Calculated properties

Sr$_{2}$TiZrO$_{6}$ (P4/mmm) by DFT-PBE -> volume 13.5 Å³ per atom
tetragonal perovskite SrTaNO$_{2}$, ε$_{biax}$ = +1.5% in the (100) plane by DFT-PBE -> calculated band gap 1.05 eV [experiment: unstrained SrTaNO2 (tetragonal perovskite, I4/mcm): band gap = 2.1 eV (powder, diffuse reflectance)]
In2NCl (R3m) by PBE+D3(BJ) -> formation energy -0.16 eV per atom
body-centered cubic Al by DFT-r2SCAN -> volume 16.1 Å³ per atom [experiment: Al (Fm-3m): volume = 16.41 Å³/atom (diffraction)]
ordered Cd$_{0.5}$Hg$_{0.5}$Te (P-4m2) by PBE+D3 -> volume 34.3 Å³ per atom
TiAl$_{3}$ (Cmmm) by DFT-PBEsol (remark: without LO-TO splitting) -> highest zone-center phonon frequency 364 cm⁻¹
VZrCN (P3m1), on the lattice of VNbCN by DFT-PBEsol -> density of states within about 0.2 eV of the Fermi level 0.755 states/eV per atom, mean Fermi velocity 2.504 10⁵ m/s
Fe$_{2}$AsI, 2D slab, +1% in-plane uniaxial strain perpendicular to the shortest lattice vector, other dimensions fixed by PET-OMat-S (machine-learned potential) -> energy relative to the unstrained cell 0.436 meV/atom, uniaxial stress, positive in tension 0.425 N/m
CdMnO$_{2}$ (R-3m), ε$_{biax}$ = +1.2% in the (0001) plane by DFT-r2SCAN -> net magnetic moment 1.25 μB per atom
Au$_{5}$Sb (R32) by PET-OMAD-S (machine-learned potential) -> elastic constant C11 47.10 GPa, elastic constant C12 216.6 GPa, elastic constant C13 124.3 GPa, elastic constant C33 157.8 GPa, elastic constant C44 11.71 GPa
Sb2SSeTe (R3m), +0.75% biaxial strain in the (0001) plane by GLLB-SC (remark: doubtful) -> hole mass (harmonic mean over directions) 0.784 m_e
CrMoCN (R3m) by DFT-PBE -> density of states within about 0.2 eV of the Fermi level 0.399 states/eV per atom, mean Fermi velocity 3.442 10⁵ m/s, spin polarisation near the Fermi level -13.91 %, largest spin moment on one atom 1.581 μB
GeSb$_{2}$Se$_{2}$Te$_{2}$ (R-3m), ε$_{biax}$ = -3% in the (0001) plane by DFT-r2SCAN -> density of states within about 0.2 eV of the Fermi level 0.205 states/eV per atom, energy relative to the unstrained cell 10.21 meV/atom, mean in-plane stress, positive in tension -1.820 GPa
RuFe (Cmmm), at a pressure of 16 GPa by LDA (VWN) -> density of states within about 0.2 eV of the Fermi level 1.336 states/eV per atom, mean Fermi velocity 3.788 10⁵ m/s, spin polarisation near the Fermi level -10.02 %, largest spin moment on one atom 2.401 μB
YGaPSb (Pmm2) by PET-OMAD-S (machine-learned potential) -> lowest optical phonon at the zone centre (negative if imaginary) 32.10 cm⁻¹
zinc-blende ZnS (F-43m) by DFT-PBEsol -> density 4.211 g/cm³, mean distance to the nearest neighbour 2.320 Å, lattice constant a 5.357 Å, shortest distance from Zn to another atom 2.320 Å [experiment: density = 4.079 g/cm³ (sphalerite), a = 5.41 Å (cubic (c-ZnS))]
Ni$_{4}$HfZrSi$_{4}$ (Cmmm) by DFT-PBEsol -> longest distance from Zr to its first shell of neighbours 3.041 Å
ordered Sn$_{0.5}$Si$_{0.5}$C (P3m1) by GLLB-SC -> mean electron effective mass 0.38 electron masses
K$_{2}$MoCl$_{6}$ (Fm-3m), ε$_{biax}$ = +1.5% in the (111) plane by PET-OMat-S (machine-learned potential) -> volume 28.8 Å³ per atom [experiment: unstrained K2MoCl6 (Fm-3m): volume = 26.55 Å³/atom (diffraction)]
Ni$_{3}$AgIn$_{6}$ (P3m1) by LAK -> density of states within about 0.2 eV of the Fermi level 0.229 states/eV per atom
NbWReS6, sheet, -1% uniaxial strain in its plane, at right angles to a shortest lattice vector by DFT-PBE -> ionization potential 5.73 eV
LaScO3 (I4/mcm) by SevenNet-0 (machine-learned potential) -> volume 13.4 Å³ per atom [experiment: LaScO3 (Pnma): volume = 13.31 Å³/atom (diffraction)]
Mn$_{4}$N (P-43m) by WC (remark: doubtful: it includes the strain energy of another functional's geometry) -> formation energy 0.14 eV per atom [experiment: Mn4N (ε, Pm-3m): formation enthalpy = -30.5 kcal/mol (298 K)]
W$_{2}$Re$_{2}$S$_{3}$Se$_{5}$ (P3m1) by DFT (LDA) (remark: doubtful: it includes the strain energy of another functional's geometry) -> formation energy -0.51 eV per atom
Mg$_{2}$ZnO$_{3}$ (I4/mmm), uniaxially strained by -1.6% along [100] by rigid-ion Morse (force field) -> volume 9.3 Å³ per atom
Y$_{2}$InGaO$_{6}$ (P-6m2) by MACE-MPA-0 (machine-learned potential) (remark: without LO-TO splitting) -> highest zone-center phonon frequency 689 cm⁻¹
WMoS$_{3}$Se, 2D slab, uniaxially strained in-plane by -1.6%, normal to a shortest lattice vector by DFT (LDA) -> mean electron effective mass 0.43 electron masses
Rb$_{2}$LiFeF$_{6}$ (P-3m1) by HSEsol -> net magnetic moment 0.50 μB per atom
RuNiSi$_{2}$ (P2$_{1}$) by SevenNet-l3i5 (machine-learned potential) -> volume 12.4 Å³ per atom
La$_{2}$YAlO$_{6}$ (P4/mmm) by DFT-r2SCAN -> formation energy -3.37 eV per atom
HfSSe (P3m1), ε$_{biax}$ = -1.2% in the (0001) plane by PBE+D3(BJ) -> lowest optical phonon at the zone centre (negative if imaginary) 110.8 cm⁻¹
CoTi$_{2}$ (Fm-3m) by DFT-PBEsol -> density of states within about 0.2 eV of the Fermi level 0.965 states/eV per atom, mean Fermi velocity 3.032 10⁵ m/s, elastic constant C11 226.5 GPa, elastic constant C12 97.16 GPa, elastic constant C44 -6.20 GPa